DFT results

vdW-DF2 run on LaRh2Pt3 [Cmmm] finished: mean atomic volume = 20 Å³ per atom
PBEsol run on Au2CdSiTe4 [I-42m] finished: mean atomic volume = 30 Å³ per atom
r2SCAN+D3(BJ) run on beta-SeO2, (001) biaxial strain, ε = -1.6% finished: mean atomic volume = 14 Å³ per atom; vs experiment: unstrained SeO2 (P42/mbc): volume = 14.65 Å³/atom (173 K, diffraction)
PET-OMAD-S (machine-learned potential) run on Ti3Au [Cmcm] finished: mean atomic volume = 16 Å³ per atom; vs experiment: Ti3Au (Pm-3m): volume = 17.83 Å³/atom (diffraction)
PBEsol run on RbNaCdF6 [P312] finished: mean atomic volume = 19 Å³ per atom
HSE06 run on TiNb2 [I4/mmm] finished: mean atomic volume = 18 Å³ per atom
HSE06 run on PdNi2Ga [P4/mmm] (remark: doubtful: it relaxed to a cell whose proportions differ from the given one's by over 8%) finished: mean atomic volume = 13 Å³ per atom
PBEsol run on Fr3Cs2HBr4 [C2/m] finished: mean atomic volume = 45 Å³ per atom
GFN1-xTB (tight binding) run on InAlPAs [R3m], (0001) biaxial strain, ε = -0.5% finished: mean atomic volume = 24 Å³ per atom
HSE06 run on LiCu3 [Pm-3m] finished: mean atomic volume = 12 Å³ per atom
PBEsol run on In4Cu4BiSb3 [P-43m] finished: mean atomic volume = 22 Å³ per atom
SG4 run on NiSn2 [I4/mcm] finished: mean atomic volume = 18 Å³ per atom
LDA run on BaGeP2 [I-42d] finished: mean atomic volume = 25 Å³ per atom
PBEsol run on BiSb3Nb4O16 [P1] (remark: doubtful: the cell isn't fully relaxed) finished: mean atomic volume = 14 Å³ per atom
r2SCAN run on GaBP2 [P-4m2] finished: mean atomic volume = 16 Å³ per atom
PET-OMat-S+D3(BJ) (machine-learned potential) run on PbCl4 [I-42m] finished: mean atomic volume = 31 Å³ per atom; vs experiment: PbCl4 (C2/c): volume = 30.40 Å³/atom (150 K, diffraction)